## Sc$_{3}$AlN$_{4}$ (I4/mmm), +1% biaxial (001) strain at constant perpendicular cell length
optB88-vdW results
reciprocal of the direction-averaged inverse hole effective mass: 0.350 m_e

## GaAlN$_{2}$ (P3m1), in the InAlN$_{2}$ lattice
DFT (PBE) results
reciprocal of the direction-averaged inverse hole effective mass: 0.468 m_e

## Sr4Te3S (Pm-3m)
PBE+D3(BJ) results
reciprocal of the direction-averaged inverse hole effective mass: 0.313 m_e

## antifluorite Li2Se (Fm-3m)
DFT (PBE) results
reciprocal of the direction-averaged inverse hole effective mass: 0.586 m_e

## CaAl2Si2-type BaMg$_{2}$As$_{2}$
mBJ results
reciprocal of the direction-averaged inverse hole effective mass: 0.366 m_e

## fluorite CdF$_{2}$ (Fm$\bar{3}$m), at 10 GPa
DFT (PBEsol) results
reciprocal of the direction-averaged inverse hole effective mass: 2.822 m_e
Voigt–Reuss–Hill shear modulus: 38.06 GPa
aggregate Young's modulus Y (VRH): 105.6 GPa
single-crystal elastic constant C11: 232.6 GPa
single-crystal elastic constant C12: 118.9 GPa
measured: CdF2 (fluorite, Fm-3m) at ambient pressure: shear modulus = 33.01 GPa (295 K, Hill average of single-crystal constants, ultrasonic pulse), C11 = 182.7 GPa (single crystal, 300 K, ultrasonic), C12 = 66.2 GPa (single crystal, 295 K)

## wurtzite BeO
DFT (PBE) results
reciprocal of the direction-averaged inverse hole effective mass: 0.904 m_e

## half-Heusler LiZnP
r2SCAN meta-GGA results
reciprocal of the direction-averaged inverse hole effective mass: 0.245 m_e

## Ca3NSb (Pm-3m)
DFT (PBE) results
reciprocal of the direction-averaged inverse hole effective mass: 0.165 m_e

## Ga2AlN3 (P3m1)
DFT-LDA results
reciprocal of the direction-averaged inverse hole effective mass: 0.498 m_e

## wurtzite ZnO
DFT (PBEsol) results
reciprocal of the direction-averaged inverse hole effective mass: 0.409 m_e
Voigt–Reuss–Hill shear modulus: 39.44 GPa
aggregate Young's modulus Y (VRH): 108.6 GPa
single-crystal elastic constant C11: 203.1 GPa
single-crystal elastic constant C12: 126.8 GPa
measured: hole mass = 0.59 m_e (overall value), shear modulus = 47 GPa, Young's modulus = 123 GPa, C11 = 210 GPa (single crystal), C12 = 121.1 GPa (single crystal, 300 K)

## AlBN$_{2}$ (P$\bar{4}$m2), +2% biaxial (110) strain at constant perpendicular cell length
DFT (PBEsol) results
reciprocal of the direction-averaged inverse hole effective mass: 0.676 m_e
E$_{strained}$ − E$_{unstrained}$: 12.07 meV per atom
avg. in-plane stress (+ = tension): 11.65 GPa

## BN (F-43m)
DFT-LDA results
reciprocal of the direction-averaged inverse hole effective mass: 0.524 m_e

## GaScAl$_{2}$N$_{4}$ (R$\bar{3}$m)
DFT (PBE) results
reciprocal of the direction-averaged inverse hole effective mass: 0.690 m_e

## antifluorite Na$_{2}$Te, -2.4% biaxial strain parallel to (001)
WC results
reciprocal of the direction-averaged inverse hole effective mass: 0.626 m_e
E$_{strained}$ − E$_{unstrained}$: 4.486 meV per atom
avg. in-plane stress (+ = tension): -0.937 GPa

## rock-salt PbSe (Fm$\bar{3}$m)
DFT (PBE) results
reciprocal of the direction-averaged inverse hole effective mass: 0.123 m_e
measured: hole mass = 0.34 m_e (300 K)

## zinc-blende ZnS (F-43m), +2.4% biaxial strain in the (001) plane
DFT (PBEsol) results
reciprocal of the direction-averaged inverse hole effective mass: 0.348 m_e
Voigt–Reuss–Hill shear modulus: 34.23 GPa
aggregate Young's modulus Y (VRH): 88.93 GPa
E$_{strained}$ − E$_{unstrained}$: 5.319 meV per atom
Poisson's ratio (Hill): 0.299
measured: unstrained ZnS (cubic, F-43m): shear modulus = 33 GPa (293 K, polycrystal average from single-crystal data); unstrained ZnS (sphalerite, F-43m): Poisson's ratio = 0.31 (isotropic polycrystal average); unstrained ZnS (zincblende, F-43m): hole mass = 0.59 m_e (300 K), Young's modulus = 75 GPa

## ordered Rb0.25Li0.75I (Pm-3m)
rev-vdW-DF2 results
reciprocal of the direction-averaged inverse hole effective mass: 0.745 m_e

## half-Heusler HfPtGe (F$\bar{4}$3m)
AM05 results
reciprocal of the direction-averaged inverse hole effective mass: 0.324 m_e

## wurtzite MgSe (P6$_{3}$mc)
PW91 results
reciprocal of the direction-averaged inverse hole effective mass: 0.507 m_e

## NaN3 (R-3m)
DFT-LDA results
reciprocal of the direction-averaged inverse hole effective mass: 1.937 m_e
single-crystal elastic constant C11: 42.33 GPa
single-crystal elastic constant C12: 21.07 GPa
single-crystal elastic constant C13: 31.71 GPa
single-crystal elastic constant C33: 123.4 GPa

## LiISe$_{3}$ (P6$_{3}$)
PBEsol+D3 results
reciprocal of the direction-averaged inverse hole effective mass: 0.746 m_e

## Mg$_{8}$SiGe$_{3}$ (Pm$\bar{3}$m)
r2SCAN meta-GGA results
reciprocal of the direction-averaged inverse hole effective mass: 0.212 m_e
ΔH$_{mix}$ relative to Mg$_{2}$Si (Fm$\bar{3}$m) and Mg$_{2}$Ge (Fm$\bar{3}$m): -0.003 meV per atom

## ZrO2 (P42/nmc), +3% uniaxial strain along [110]
DFT (PBEsol) results
remark: doubtful
reciprocal of the direction-averaged inverse hole effective mass: 1.354 m_e